Computed values

r²SCAN run on L10-ordered GaMn finished: max. atomic moment = 3.45 μB, saturation magnetization = 0.00 T, absolute value of the spin polarization at EF = 0.00 %, energy by which FM order is favored over the best competing order = -75 meV per magnetic atom; vs experiment: GaMn (L1_0, P4/mmm): saturation magnetisation 0.78 T
r²SCAN run on Co2Ge3 (space group C2/c) (remark: the magnetic order is undecided) finished: max. atomic moment = 0.09 μB, saturation magnetization = 0.02 T, absolute value of the spin polarization at EF = 40 %, energy by which FM order is favored over the best competing order = 1 meV per magnetic atom
r²SCAN run on CoFe4B2P (space group I4/mcm) finished: max. atomic moment = 2.12 μB, saturation magnetization = 1.44 T, absolute value of the spin polarization at EF = 54 %, energy by which FM order is favored over the best competing order = 6 meV per magnetic atom; vs experiment: CoFe4B2P (alloy, tetragonal Cr5B3 type, I4/mcm): saturation moment per atom 0.8387 μB (5 K, SQUID magnetometry)
r2SCAN+U+rVV10 run on Cu2KH3P2O8F2 (space group C2/m) (remark: the magnetic order is undecided) finished: max. atomic moment = 0.77 μB, saturation magnetization = 0.12 T, energy by which FM order is favored over the best competing order = 0.0 meV per magnetic atom